Relaxed structures from a DFT study of interstitial Ta in HfSiO4 (I41/amd)

They can include metastable forms and reference structures, such as a clean host or a free molecule. Learned potentials proposed many of the starting structures, and made any amorphous part.

A periodic cell (Hf16O64Si16Ta, charge -3), relaxed in r2SCAN with forces of up to 0.40 eV/Å left:
97
Lattice="6.5812 -6.5812 5.9708 6.5812 6.5812 5.9708 -6.5812 -6.5812 5.9708" pbc="T T T"
O 1.128 -1.616 2.574
O -1.611 -2.458 3.414
Si -0.202 -1.662 3.628
Hf 3.301 1.685 4.008
O 3.266 -2.802 4.078
O 3.308 -0.407 4.151
O 0.309 -2.823 4.807
O -0.075 -0.456 4.751
Hf 0.231 -4.881 5.218
Si 3.321 -1.635 5.208
O 4.566 -4.725 5.377
O -4.587 -5.079 5.468
O 2.279 -4.992 5.629
O -2 -4.821 5.55
O 2.081 1.661 5.761
O 4.507 1.691 5.793
O 4.558 -1.651 6.254
O 2.148 -1.562 6.314
Hf 0.073 -1.664 6.6
Hf 6.633 5.034 6.598
Hf 6.625 -1.583 6.655
Si 3.635 -4.995 6.772
O 6.944 -3.571 6.945
Si 3.278 1.663 6.854
O 0.174 -6.146 7.079
Si -2.295 -4.855 7.147
O 0.246 -3.664 7.094
O 6.643 0.485 7.118
O 6.582 2.937 7.151
Ta 7.957 -5.067 7.427
O -3.338 -6.101 7.754
O -3.35 -3.701 7.77
O 3.283 -3.696 7.779
O 3.336 0.41 7.844
O 3.029 -6.175 7.852
Si 5.65 -5.568 7.89
O 3.261 2.886 7.887
Si -0.234 -4.901 8.143
Hf -3.313 -8.217 8.207
O 5.523 -7.219 8.24
Hf 3.326 -1.653 8.206
Si 6.591 1.693 8.213
Hf 3.396 -8.208 8.309
O 1.216 -8.191 8.547
O -1.233 -8.093 8.589
O -1.185 -1.702 8.558
O 1.258 -1.579 8.61
O 5.419 -1.638 8.561
O 7.857 -1.609 8.633
O 1.077 -4.876 9.277
O 5.415 1.543 9.288
O 7.849 1.678 9.262
O 5.229 -4.936 9.396
O 7.93 -4.946 9.435
O -1.226 -4.948 9.541
Si 0.019 -8.143 9.629
Si 0.019 -1.641 9.637
Hf 3.138 -4.922 9.682
Si 6.612 -1.627 9.666
Hf 9.91 1.676 9.693
Hf 3.315 1.708 9.801
O 3.284 -2.845 10.114
O 9.929 -2.832 10.115
O 3.373 -0.421 10.103
O 9.967 -0.419 10.094
O 2.804 -9.467 10.243
O 3.293 -7.006 10.156
O -0.044 -9.378 10.655
O 6.574 -2.848 10.72
O -0.063 -0.412 10.703
O 6.637 -0.412 10.747
O 0.062 -6.974 10.77
O 0.041 -2.817 10.761
Hf 0.045 -11.451 10.896
Hf 6.537 -4.94 11.076
Si 3.268 -8.261 11.196
Hf 0.007 -4.888 11.213
Si 3.342 -1.617 11.176
Si 9.909 -1.622 11.193
O 2.068 -4.896 11.603
O 4.502 -4.899 11.643
O 4.522 -8.344 12.235
O 8.67 -1.675 12.204
O 2.11 -1.603 12.238
O 2.119 -8.058 12.336
O 11.117 -1.672 12.269
O 4.533 -1.611 12.272
Hf 6.652 -1.594 12.635
Si 3.292 -4.906 12.68
O 6.576 -6.165 12.98
O 6.572 -3.679 13.005
O 3.257 -3.67 13.735
O 3.302 -6.125 13.75
Si 6.596 -4.93 14.012
Hf 3.322 -8.185 14.163
O 7.807 -4.962 15.079
O 5.363 -4.936 15.059

A periodic cell (Hf16O64Si16Ta, charge -4, atomic moments summing to 0.7 μB), relaxed in r2SCAN with forces of up to 0.14 eV/Å left:
97
Lattice="6.5812 -6.5812 5.9708 6.5812 6.5812 5.9708 -6.5812 -6.5812 5.9708" pbc="T T T"
O 1.122 -1.697 2.605
O -1.625 -2.46 3.44
Si -0.205 -1.675 3.641
Hf 3.285 1.686 3.982
O 3.269 -2.799 4.082
O 3.289 -0.404 4.148
O 0.296 -2.833 4.828
O -0.072 -0.463 4.763
Hf 0.24 -4.883 5.222
Si 3.31 -1.631 5.206
O 4.557 -4.723 5.372
O -4.562 -5.076 5.464
O -1.987 -4.825 5.546
O 2.28 -5.002 5.629
O 2.075 1.664 5.755
O 4.498 1.684 5.781
O 2.139 -1.558 6.314
O 4.542 -1.633 6.255
Hf 0.069 -1.663 6.611
Hf 6.618 -1.619 6.639
Hf 6.663 5.117 6.611
Si 3.646 -5 6.781
Si 3.276 1.666 6.845
O 6.864 -3.572 6.891
O 0.183 -6.145 7.076
Si -2.279 -4.871 7.144
O 0.257 -3.657 7.105
O 6.646 0.48 7.119
O 6.569 2.933 7.146
Ta 7.968 -5.132 7.403
O -3.278 -6.132 7.747
O -3.339 -3.732 7.79
O 3.273 -3.691 7.774
O 3.328 0.416 7.844
O 3.01 -6.174 7.863
Si 5.658 -5.563 7.88
O 3.268 2.892 7.875
Si -0.227 -4.895 8.145
Hf -3.335 -8.217 8.203
Hf 3.323 -1.658 8.203
Si 6.593 1.691 8.206
Hf 3.402 -8.196 8.312
O 5.517 -7.228 8.265
O 1.215 -8.178 8.539
O -1.239 -8.071 8.575
O -1.186 -1.694 8.563
O 1.259 -1.572 8.61
O 5.414 -1.64 8.563
O 7.86 -1.63 8.636
O 1.077 -4.867 9.282
O 5.417 1.54 9.287
O 7.85 1.679 9.264
O 5.224 -4.933 9.4
O 7.917 -4.932 9.44
O -1.226 -4.922 9.54
Si 0.013 -8.107 9.614
Si 0.022 -1.622 9.645
Hf 3.14 -4.931 9.678
Si 6.612 -1.634 9.661
Hf 9.916 1.676 9.692
Hf 3.314 1.708 9.804
O 3.293 -2.85 10.104
O 9.937 -2.832 10.122
O 3.368 -0.428 10.103
O 9.964 -0.423 10.086
O 2.788 -9.469 10.238
O 3.293 -7.011 10.169
O -0.06 -9.341 10.629
O 6.572 -2.849 10.723
O -0.047 -0.384 10.695
O 6.642 -0.416 10.74
O 0.06 -6.948 10.76
O 0.046 -2.796 10.766
Hf 0.047 -11.401 10.938
Hf 6.534 -4.944 11.065
Si 3.267 -8.274 11.197
Hf 0.004 -4.869 11.224
Si 3.353 -1.629 11.172
Si 9.917 -1.616 11.195
O 2.071 -4.893 11.604
O 4.501 -4.903 11.645
O 4.52 -8.359 12.24
O 2.132 -1.654 12.24
O 8.674 -1.678 12.2
O 2.119 -8.077 12.337
O 4.55 -1.623 12.254
O 11.123 -1.643 12.273
Hf 6.653 -1.594 12.633
Si 3.291 -4.913 12.684
O 6.58 -6.16 12.989
O 6.574 -3.677 13.01
O 3.299 -6.137 13.746
O 3.268 -3.679 13.739
Si 6.596 -4.924 14.027
Hf 3.315 -8.2 14.159
O 5.355 -4.932 15.058
O 7.816 -4.944 15.082

A periodic cell (Hf42O168Si42Ta, charge +3), relaxed in r2SCAN:
253
Lattice="-13.1625 0 5.9708 -6.5812 -13.1625 0 3.2906 3.2906 14.927" pbc="T T T"
O -4.517 -8.246 0.332
Si -3.296 -4.923 0.739
O -6.708 -10.227 1.097
O -7.037 -12.65 1.237
O -9.88 -12.724 1.821
O -3.293 -6.142 1.816
O -3.303 -3.711 1.824
Si -6.781 -11.355 2.232
Si -6.587 -4.909 2.244
Hf -3.371 -1.643 2.248
O -5.373 -8.242 2.638
O -5.394 -1.63 2.649
O -7.803 -8.226 2.661
O -1.267 -1.73 2.665
O -11.952 -11.521 3.302
O -7.801 -4.933 3.321
O -5.367 -4.936 3.316
O -7.786 -11.361 3.45
Hf -9.912 -11.508 3.738
Si -6.579 -8.236 3.735
Hf -9.871 -4.964 3.72
Hf -3.298 -4.927 3.736
Si -6.6 -1.65 3.73
O -9.896 -9.457 4.14
O -9.88 -7.024 4.141
O -3.306 -7.014 4.13
O -9.829 -2.878 4.119
O -3.315 -2.855 4.138
O -3.277 -0.419 4.137
O -13.153 -9.471 4.794
O -6.518 -9.48 4.796
O -13.169 -7.045 4.797
O -6.587 -7.026 4.817
O -6.559 -2.869 4.802
O -6.585 -0.433 4.806
O -0.011 -0.375 4.757
Hf -13.132 -11.53 5.197
Si -9.879 -8.242 5.221
Hf -13.164 -5.012 5.198
Hf -6.579 -4.945 5.221
Si -9.718 -1.686 5.184
Si -3.259 -1.641 5.215
Hf -6.667 -11.509 5.353
O -15.203 -11.424 5.545
O -11.099 -11.53 5.632
O -11.092 -4.952 5.631
O -8.656 -4.95 5.635
O -4.506 -4.945 5.631
O -2.076 -4.923 5.625
O -8.688 -11.531 5.682
O -17.676 -11.546 5.795
O -8.653 -8.262 6.289
O -15.248 -8.249 6.29
O -11.093 -8.249 6.302
O -4.526 -8.211 6.306
O -10.977 -1.682 6.266
O -8.565 -1.737 6.31
O -4.467 -1.635 6.298
O -2.034 -1.645 6.28
Si -9.91 -11.533 6.744
Si -16.271 -11.396 6.708
Hf -13.167 -8.276 6.707
Hf -6.589 -8.21 6.727
Si -9.874 -4.98 6.706
Si -3.289 -4.935 6.711
Hf -13.431 -1.907 6.722
Hf -6.497 -1.668 6.71
Ta -11.678 0.052 7.005
O -13.181 -10.336 7.126
O -13.171 -6.237 7.124
O -6.59 -6.156 7.128
O -13.143 -3.849 7.128
O -6.558 -3.728 7.125
O -6.596 0.405 7.125
O -6.592 -10.312 7.157
O 0.001 0.431 7.153
O -9.695 0.37 7.639
O -16.337 -10.288 7.841
O -9.903 -10.316 7.809
O -9.875 -6.183 7.791
O -3.292 -6.151 7.79
O -9.875 -3.758 7.796
O -3.287 -3.717 7.789
O -3.311 0.413 7.808
Si -13.156 -11.547 8.209
Hf -9.886 -8.252 8.207
Hf -16.454 -8.179 8.206
Hf -3.308 -8.22 8.194
Si -13.162 -5.049 8.223
Si -6.579 -4.941 8.209
Hf -3.252 -1.652 8.217
Hf -9.695 -1.782 8.264
Si -0.006 1.639 8.253
O -11.984 -1.545 8.519
O -11.96 -8.26 8.62
O -14.396 -8.246 8.621
O -7.81 -8.233 8.615
O -5.376 -8.224 8.627
O -7.725 -1.678 8.638
O -5.317 -1.648 8.621
O -1.194 -1.643 8.616
O -18.439 -11.772 8.748
O -14.389 -11.557 9.287
O -11.957 -11.532 9.294
O -14.381 -4.974 9.287
O -11.941 -4.992 9.286
O -7.803 -4.929 9.281
O -5.366 -4.946 9.288
O -1.227 1.638 9.31
O 1.208 1.649 9.332
Hf -16.396 -11.488 9.729
Si -13.177 -8.247 9.697
Si -6.599 -8.228 9.699
Hf -9.87 -4.989 9.714
Hf -3.292 -4.929 9.688
Si -6.507 -1.651 9.721
Si -13.184 -1.619 9.684
Si 0.019 -1.637 9.702
Hf -3.3 1.635 9.715
O -9.865 -0.441 10.046
O -16.498 -9.451 10.123
O -9.89 -9.457 10.115
O -9.889 -7.03 10.108
O -3.284 -7.003 10.12
O -9.859 -2.865 10.105
O -3.277 -2.858 10.111
O -3.277 -0.429 10.118
O -13.096 -2.843 10.739
O -13.192 -9.463 10.777
O -6.605 -9.439 10.786
O -13.176 -7.024 10.773
O -6.605 -7.011 10.779
O -6.55 -2.865 10.789
O -6.557 -0.428 10.781
O 0.022 -0.423 10.784
Si -16.479 -8.219 11.193
Si -9.909 -8.242 11.189
Si -3.282 -8.225 11.179
Hf -13.162 -4.947 11.185
Hf -6.584 -4.933 11.191
Si -9.867 -1.629 11.18
Si -3.282 -1.644 11.195
Hf -6.577 1.639 11.209
Hf -0.01 1.651 11.219
O -17.705 -11.532 11.514
O -15.28 -11.519 11.589
O -11.089 -4.935 11.593
O -8.663 -4.943 11.597
O -4.511 -4.907 11.596
O -2.072 -4.906 11.591
O -4.524 1.642 11.602
O -2.089 1.653 11.615
O 2.087 1.75 11.697
O -11.089 -1.616 12.244
O -15.258 -8.228 12.262
O -11.123 -8.23 12.264
O -8.697 -8.223 12.271
O -4.523 -8.232 12.256
O -8.653 -1.622 12.252
O -4.503 -1.64 12.272
O -2.07 -1.639 12.277
Si -16.512 -11.517 12.665
Hf -13.189 -8.227 12.673
Hf -6.66 -8.213 12.658
Si -9.878 -4.93 12.68
Si -3.29 -4.873 12.658
Hf -13.141 -1.663 12.689
Hf -6.576 -1.648 12.689
Hf -0.004 -1.65 12.684
Si -3.313 1.656 12.685
O -13.197 -10.304 13.094
O -6.645 -10.285 13.105
O -13.172 -6.15 13.084
O -6.589 -6.147 13.09
O -13.159 -3.718 13.079
O -6.595 -3.716 13.094
O -6.609 0.431 13.095
O -0.048 0.434 13.093
O -16.517 -10.3 13.742
O -3.296 -6.104 13.727
O -9.875 -3.705 13.749
O -9.925 0.436 13.75
O -9.918 -10.29 13.759
O -9.888 -6.143 13.76
O -3.286 -3.686 13.765
O -3.322 0.443 13.766
Hf -3.455 -8.088 14.077
Hf -9.912 -8.218 14.167
Si -13.165 -4.935 14.165
Si -6.591 -4.93 14.172
Hf -9.866 -1.638 14.172
Hf -3.296 -1.611 14.175
Si -6.624 1.646 14.174
Si -0.119 1.65 14.16
O -5.442 -8.193 14.533
O -14.402 -8.231 14.578
O -11.972 -8.23 14.584
O -7.847 -8.223 14.59
O -11.936 -1.646 14.581
O -7.805 -1.642 14.585
O -5.37 -1.643 14.588
O -1.221 -1.637 14.591
O -14.379 -4.931 15.247
O -11.953 -4.93 15.249
O -5.37 -4.917 15.249
O -7.802 -4.94 15.255
O -7.835 1.645 15.262
O -5.412 1.648 15.26
O 1.08 1.639 15.256
O -1.305 1.655 15.256
Si -13.189 -8.231 15.65
Si -6.633 -8.222 15.659
Hf -9.878 -4.928 15.658
Hf -3.306 -4.854 15.665
Si -6.589 -1.648 15.664
Hf -9.891 1.656 15.687
Hf -3.348 1.659 15.663
O -16.439 -9.441 16.08
O -9.89 -9.442 16.071
O -9.878 -7.004 16.07
O -9.871 -2.851 16.074
O -3.293 -2.832 16.089
O -9.881 -0.404 16.102
O -3.305 -0.407 16.09
O -13.181 -7.019 16.741
O -6.567 -7.015 16.746
O -13.157 -2.855 16.75
O -6.599 -0.431 16.742
O -13.19 -9.44 16.75
O -6.584 -2.862 16.75
Si -9.873 -8.223 17.135
Hf -13.168 -4.918 17.142
Hf -6.593 1.625 17.144
Hf -6.591 -4.932 17.157
Si -9.876 -1.641 17.16
O -11.102 -4.958 17.571
O -8.661 -4.947 17.564
O -8.636 1.675 17.638
O -4.533 1.651 17.584
O -11.089 -8.233 18.207
O -11.088 -1.666 18.246
O -8.661 -1.649 18.246
O -15.263 -8.232 18.288
Hf -13.129 -8.216 18.569
Si -9.878 -4.965 18.639
Si -9.838 1.68 18.723
O -13.21 -6.18 19.073
O -13.17 -3.73 19.062
O -6.526 2.888 19.124
O -9.929 0.412 19.748
O -9.729 2.864 19.924
Si -13.177 -4.945 20.139
O -11.945 -1.64 20.562

A periodic cell (Hf42O168Si42Ta, charge +1), relaxed in r2SCAN with forces of up to 0.10 eV/Å left:
253
Lattice="-13.1625 0 5.9708 -6.5812 -13.1625 0 3.2906 3.2906 14.927" pbc="T T T"
O -4.503 -8.24 0.343
Si -3.291 -4.927 0.745
O -6.711 -10.268 1.132
O -7.102 -12.712 1.294
O -9.907 -12.721 1.832
O -3.282 -6.145 1.823
O -3.312 -3.717 1.829
Si -6.582 -4.925 2.246
Hf -3.331 -1.644 2.235
Si -6.86 -11.406 2.252
O -5.368 -8.236 2.642
O -7.801 -8.23 2.666
O -1.265 -1.726 2.662
O -5.383 -1.634 2.65
O -11.96 -11.51 3.308
O -7.798 -4.927 3.326
O -5.364 -4.942 3.323
O -7.88 -11.347 3.458
Si -6.575 -8.228 3.736
Hf -9.871 -4.939 3.738
Hf -3.291 -4.927 3.737
Si -6.59 -1.644 3.735
Hf -9.928 -11.508 3.761
O -9.871 -7.008 4.148
O -3.294 -7.013 4.141
O -9.894 -2.85 4.144
O -3.309 -2.86 4.148
O -3.287 -0.42 4.15
O -9.907 -9.439 4.151
O -6.531 -9.456 4.808
O -13.13 -9.442 4.8
O -13.163 -7.012 4.807
O -6.579 -7.015 4.817
O -6.557 -2.861 4.81
O -6.585 -0.42 4.807
O -0.043 -0.398 4.777
Hf -13.112 -11.51 5.194
Si -9.875 -8.224 5.229
Hf -13.159 -4.95 5.219
Hf -6.574 -4.932 5.229
Si -9.814 -1.646 5.225
Si -3.279 -1.644 5.223
Hf -6.626 -11.507 5.29
O -15.162 -11.343 5.492
O -11.079 -11.514 5.646
O -11.084 -4.941 5.634
O -8.652 -4.931 5.643
O -4.5 -4.946 5.639
O -2.07 -4.936 5.636
O -8.661 -11.527 5.699
O -17.628 -11.606 5.889
O -15.234 -8.235 6.29
O -11.085 -8.222 6.314
O -8.649 -8.244 6.297
O -4.51 -8.217 6.309
O -8.602 -1.734 6.293
O -11.059 -1.591 6.302
O -4.487 -1.638 6.308
O -2.055 -1.647 6.296
Si -16.18 -11.411 6.7
Hf -13.158 -8.227 6.715
Hf -6.578 -8.214 6.723
Si -9.871 -4.947 6.72
Si -3.284 -4.942 6.72
Hf -13.3 -1.701 6.655
Hf -6.538 -1.649 6.724
Si -9.882 -11.524 6.754
O -13.164 -10.302 7.13
O -6.58 -10.306 7.136
O -13.165 -6.165 7.129
O -6.58 -6.153 7.134
O -13.144 -3.745 7.114
O -6.55 -3.723 7.131
O -6.549 0.438 7.122
O 0.006 0.431 7.134
Ta -11.513 0.178 7.474
O -9.343 0.444 7.65
O -16.329 -10.272 7.822
O -9.887 -10.302 7.815
O -9.866 -6.167 7.794
O -3.285 -6.157 7.804
O -9.89 -3.746 7.813
O -3.279 -3.725 7.798
O -3.298 0.418 7.817
Si -13.132 -11.517 8.213
Hf -16.447 -8.191 8.219
Hf -9.872 -8.231 8.214
Hf -3.294 -8.226 8.212
Si -13.16 -4.947 8.207
Si -6.571 -4.936 8.215
Hf -3.259 -1.656 8.215
Si -0.002 1.643 8.223
Hf -9.73 -1.7 8.274
O -14.378 -8.22 8.624
O -11.946 -8.23 8.624
O -7.794 -8.229 8.62
O -5.361 -8.224 8.628
O -7.695 -1.662 8.627
O -11.97 -1.598 8.629
O -5.301 -1.647 8.637
O -1.194 -1.647 8.618
O -18.582 -11.597 9.045
O -14.327 -11.483 9.327
O -11.923 -11.52 9.293
O -14.379 -4.931 9.285
O -11.947 -4.944 9.292
O -7.79 -4.929 9.29
O -5.356 -4.943 9.296
O -1.22 1.643 9.293
O 1.215 1.647 9.292
Hf -16.387 -11.52 9.678
Si -13.161 -8.225 9.702
Si -6.58 -8.226 9.703
Hf -9.868 -4.95 9.703
Hf -3.285 -4.941 9.709
Si -13.218 -1.648 9.704
Si -6.504 -1.647 9.723
Si 0.019 -1.645 9.702
Hf -3.289 1.638 9.72
O -16.478 -9.449 10.115
O -9.871 -9.446 10.119
O -9.873 -7.013 10.112
O -3.258 -7.016 10.14
O -9.833 -2.871 10.142
O -3.269 -2.87 10.122
O -9.795 -0.432 10.112
O -3.265 -0.435 10.128
O -13.156 -9.437 10.788
O -6.582 -9.443 10.78
O -13.167 -7.007 10.78
O -6.581 -7.011 10.784
O -13.141 -2.852 10.784
O -6.54 -2.861 10.798
O -6.545 -0.427 10.794
O 0.011 -0.429 10.778
Hf -13.153 -11.512 11.205
Si -16.462 -8.231 11.195
Si -9.88 -8.228 11.191
Si -3.265 -8.234 11.219
Hf -13.159 -4.94 11.191
Hf -6.577 -4.935 11.201
Si -3.273 -1.654 11.201
Si -9.845 -1.642 11.207
Hf -0.011 1.645 11.194
O -17.684 -11.538 11.54
O -15.251 -11.515 11.598
O -11.086 -4.933 11.602
O -8.651 -4.94 11.606
O -4.502 -4.945 11.616
O -2.069 -4.93 11.607
O -4.51 1.641 11.609
O -2.081 1.645 11.612
O 2.064 1.649 11.595
O -15.242 -8.232 12.269
O -11.096 -8.221 12.269
O -8.665 -8.223 12.271
O -4.497 -8.231 12.286
O -4.491 -1.651 12.282
O -2.062 -1.653 12.284
O -11.083 -1.621 12.257
O -8.639 -1.643 12.291
Si -16.484 -11.518 12.661
Hf -13.169 -8.224 12.678
Hf -6.6 -8.219 12.677
Si -9.87 -4.93 12.682
Si -3.282 -4.941 12.689
Hf -13.149 -1.654 12.691
Hf -6.564 -1.645 12.699
Hf 0.005 -1.646 12.688
Si -3.299 1.644 12.69
O -13.173 -10.299 13.101
O -6.613 -10.298 13.092
O -13.163 -6.151 13.097
O -6.588 -6.146 13.097
O -13.154 -3.718 13.098
O -6.58 -3.715 13.104
O -6.59 0.431 13.104
O -0.035 0.429 13.088
O -16.49 -10.301 13.747
O -9.895 0.434 13.75
O -9.897 -10.298 13.76
O -3.267 -6.16 13.767
O -9.877 -6.145 13.761
O -9.872 -3.71 13.76
O -3.283 -3.725 13.773
O -3.306 0.427 13.767
Hf -9.883 -8.222 14.161
Hf -3.366 -8.226 14.199
Si -13.159 -4.936 14.178
Si -6.582 -4.932 14.18
Hf -9.858 -1.639 14.181
Hf -3.286 -1.639 14.18
Si -6.599 1.647 14.18
Si -0.072 1.645 14.164
O -14.385 -8.232 14.581
O -11.949 -8.226 14.587
O -7.826 -8.227 14.586
O -5.422 -8.191 14.555
O -11.932 -1.645 14.587
O -7.792 -1.641 14.603
O -5.36 -1.642 14.598
O -1.216 -1.647 14.595
O -1.277 1.648 15.249
O -14.373 -4.936 15.261
O -11.944 -4.936 15.259
O -7.798 -4.931 15.259
O -5.366 -4.924 15.26
O -7.815 1.647 15.26
O -5.387 1.648 15.266
O 1.119 1.63 15.258
Si -13.169 -8.23 15.653
Si -6.619 -8.221 15.668
Hf -9.87 -4.928 15.664
Hf -3.296 -4.898 15.666
Si -6.576 -1.642 15.679
Hf -9.881 1.649 15.664
Hf -3.321 1.646 15.672
O -16.433 -9.444 16.097
O -9.867 -9.445 16.065
O -9.859 -7.002 16.065
O -9.87 -2.855 16.082
O -3.293 -2.852 16.092
O -9.865 -0.42 16.086
O -3.295 -0.424 16.091
O -13.175 -9.441 16.745
O -13.171 -7.017 16.742
O -6.586 -7.006 16.75
O -13.152 -2.862 16.751
O -6.575 -2.857 16.76
O -6.581 -0.424 16.758
Si -9.866 -8.224 17.127
Hf -13.165 -4.925 17.158
Hf -6.586 -4.929 17.167
Si -9.868 -1.641 17.164
Hf -6.592 1.638 17.163
O -11.094 -4.949 17.582
O -8.658 -4.924 17.567
O -4.523 1.646 17.589
O -8.657 1.67 17.594
O -11.087 -8.232 18.18
O -11.087 -1.65 18.242
O -8.653 -1.643 18.245
O -15.227 -8.252 18.312
Hf -13.122 -8.217 18.588
Si -9.891 1.651 18.648
Si -9.868 -4.934 18.651
O -13.214 -6.167 19.072
O -13.164 -3.726 19.068
O -6.536 2.893 19.106
O -9.903 0.42 19.713
O -9.938 2.859 19.747
Si -13.169 -4.941 20.147
O -11.946 -1.636 20.562
